DFT results

With r²SCAN, we obtain for SmGaSb₂ in C222₁ a formation energy of -0.75 eV atom⁻¹.
With ensemble Monte Carlo (on r2SCAN's valleys corrected by HSE06), we obtain for AlSiTe in R3̄m (remark: still rising where the simulation ends) a maximum of the electron velocity–field curve of 0.54 10⁷ cm/s.
Calculations on Mg₂HgZnSe₄ in I4̄2m with Boltzmann equation in r2SCAN+rVV10 yield a ratio of coherence conductivity κ_c to total lattice thermal conductivity κ_L at 300 K (BTE with the r2SCAN functional) of 4.13 %, a highest-to-lowest directional ratio of lattice thermal conductivity κ_l at 300 K obtained by solving the BTE with r2SCAN force constants of 1.20, a minimum over directions of the lattice thermal conductivity κ_l at 300 K from r2SCAN Boltzmann transport of 2.08 W/m-K, an average phonon linewidth-to-frequency ratio at 300 K from the Boltzmann transport equation with r2SCAN of 2.07 % and an average lattice thermal conductivity at 300 K from the Boltzmann transport equation with r2SCAN of 2.36 W/m-K.
With Meep, on r2SCAN, we obtain for BiSc₅Se₄ in Immm an extinction ratio of the wire-grid polariser at a wavelength of 365 nm of 15.0 dB and a WGP transmittance at 365 nm of 68 %.
With r2SCANh, we obtain for Rb2Ta4O11 in R-3c (remark: without LO-TO splitting) a highest-frequency Γ mode without LO–TO splitting of 913 cm-1.
Calculations on a (112̄0) slab of Fe₃Co₂ in R3̄m with r²SCAN yield a surface energy γ of 2.64 J/m^2.
Calculations on CaPd₄P₂ in P4₂/mnm with r²SCAN yield a density of 7.80 g/cc, a ΔE vs. competing phases of 36 meV per atom, an energy of cohesion of 4.39 eV atom⁻¹ and a D(E_F) of 0.53 per eV per atom.
Calculations on Ba₃(BO₃)As in P6₃/mmc with r2SCAN+rVV10 yield a magnetization M of 0.00 μB/atom.
Calculations on CdMnSnO₄ in P4₁22 (temperature: 300) with r2SCAN+U (remark: without scattering by spins) yield a maximum directional κ_L at 300 K from the r2SCAN+U phonon Boltzmann transport equation of 7.92 W/m-K, an average lattice thermal conductivity of the isotopically pure crystal at 300 K (BTE, r2SCAN+U) of 7.51 W/m-K, a r2SCAN+U phonon thermal conductivity in the a direction at 300 K from Boltzmann transport theory of 7.21 W/m-K, a b-axis κ_L at 300 K from the phonon BTE with r2SCAN+U of 7.21 W/m-K and a c-axis lattice thermal conductivity at 300 K from the Boltzmann transport equation with r2SCAN+U of 7.92 W/m-K.
With r2SCAN+rVV10, we obtain for a (11̄1) slab of NbSb₃O₇ in P1̄ a surface energy γ of 0.52 J/m^2.
Calculations on CaGaSn in P63/mmc with r²SCAN yield a formation energy of -0.60 eV atom⁻¹.
Calculations on LuNiGa₂ in Cmcm with r²SCAN yield a formation energy of -0.68 eV atom⁻¹.
Calculations on Nb2SiTe4 in P-1 with strained cells' levels (r2SCAN, without spin-orbit coupling) yield a valence-band deformation potential of 1.6 eV.
Calculations on ZnAlSbTe in R3m with ensemble Monte Carlo (on r2SCAN's valleys corrected by HSE06) yield a percentage fall in electron velocity from its maximum on doubling the field of 8 %, a maximum of the electron velocity–field curve of 0.65 10⁷ cm/s, a field strength at which the electron drift velocity rises to 90% of its maximum of 6.8 kV/cm, a Monte Carlo electron mobility along the field of 1300 cm² V⁻¹ s⁻¹, an electron ⟨E⟩ at 100 kV/cm of 0.293 eV and an average electron velocity over the first 50 nm at 100 kV/cm of 1.17 10⁷ cm/s.
Calculations on L21 Ni₂TaAl with r2SCAN+rVV10 yield a magnetization M of 0.00 μB/atom.
Calculations on the (10-14) surface of Tb2CTe in R-3m with r²SCAN yield a surface energy γ of 0.60 J/m^2.
Calculations on a (111) slab of cubic scandium sesquioxide in Ia3̄ with r²SCAN yield a surface energy γ of 1.14 J/m^2.
With r2SCAN+rVV10, we obtain for Cd₃TeS₂ in Fdd2 a density of 5.25 g/cc, a ΔE vs. competing phases of 23 meV per atom and an energy of cohesion of 2.78 eV atom⁻¹.
Calculations on Sc₄SiSe₃ in I4/mmm (element: Si) with r2SCAN, harmonic yield a 1D u_rms(Si) at 298 K (r2SCAN) of 0.078 Å.
With r²SCAN, we obtain for Li₂Cu₇Ga₃ in I4/mmm a modulus of rigidity of 42 GPa and an E-modulus of 111 GPa.
With r2SCANh, we obtain for LiCaGaN₂ in P2₁/c a V/N of 11.6 Å³/atom.
With r2SCAN+U, we obtain for copper(II) monofluorophosphate (CuPO₃F) in P2₁/c a largest atomic magnetic moment of 0.74 Bohr magnetons, a magnetic polarization J of 0.00 T and a magnetic energy difference ΔE = E_other − E_FM (lowest-energy other order) of -12 meV per magnetic atom.
With r²SCAN, we obtain for a (310) slab of Nb₃Pd in Pm3̄n a surface energy γ of 2.54 J/m^2.
With r²SCAN, we obtain for the (0001) surface of NiRh3 in P63/mmc a surface energy γ of 2.10 J/m^2.
In experiments on CuP2 (monoclinic, P21/c), the electronic permittivity is 10.5 (film, 300 K, spectroscopic ellipsometry). Calculations on copper diphosphide (CuP₂) in P2₁/c with r2SCAN with independent particles and HSE06's gap yield a spread in the absorption edge across light polarizations of 0.11 eV, an independent-particle electronic dielectric constant of 13.15, a photovoltaic efficiency limit for an absorber thickness of 500 nm of 20.6 % and a linear absorption coefficient at a wavelength of 589 nm of 6.18 per μm.
Calculations on Al₃VO₆ in R3 with r2SCAN+U yield a computed VBM–CBM gap of 1.80 eV.
With r²SCAN, we obtain for InGa₂S₄ in Fd3̄m a modulus of rigidity of 12.6 GPa and an E-modulus of 35.7 GPa.
With r2SCAN+rVV10, we obtain for KCuZnTe₂ in I4̄m2 a V/N of 26.5 Å³/atom.
With r2SCAN+rVV10, we obtain for SnSi2S6 in C2/c a formation energy of -0.61 eV atom⁻¹.
Calculations on Ba3Rh3Tl in Cmcm with r²SCAN yield a B_0 of 48 GPa.
With r2SCAN+rVV10, we obtain for Ca₄MnSe₅ in I4̄ a maximum longitudinal piezoelectric coefficient d_33 of 16.69 pC/N, a largest e_33 over all crystal orientations of 0.34 C/m2, a maximum e31,f of 0.39 C/m2, a d_h of 0.0 pC/N and a max. piezoelectric shear coefficient d_shear of 30.8 pC/N.
When MgSe (rock-salt, Fm-3m) is measured, the electronic permittivity is 5.95. With HSE06 with independent particles, we obtain for zincblende magnesium selenide in F4̄3m (wavelength: 193) a HSE06 absorption coefficient at 193 nm of 116.46 per μm, an ion-clamped IPA dielectric constant computed on HSE06 bands of 4.25 and an Abbe number ν_d calculated with HSE06 bands of 18.8.